Task: estimate the vdW-DF3-opt2 result for the Ti-W-Ru compound Ti3WRu2 [P4/mmm].
Answer: formation energy from the elements -0.51 eV atom⁻¹

Q: What does HSE06 give for the magnesium zinc oxide MgZn2O3 [P-3m1]?
A: The calculated Eg (direct) is 3.598 eV.
Experimentally, MgZn2O3 (alloy, P63mc) has a band gap of 3.99 eV (film, optical transmission).

Q: What does r²SCAN give for the La-Sc-Ga compound LaScGa4 [P6/mmm]?
A: The ρλ along the c-axis is 14.26 10⁻¹⁶ Ω m².

Task: estimate the PET-OMAD-S (machine-learned potential) result for ZrNbCN [P4/mmm].
Answer: GH 147.7 GPa, Hill Young's modulus EH 372.1 GPa, C11 472.5 GPa, C12 218.4 GPa, C13 108.4 GPa and C33 513.9 GPa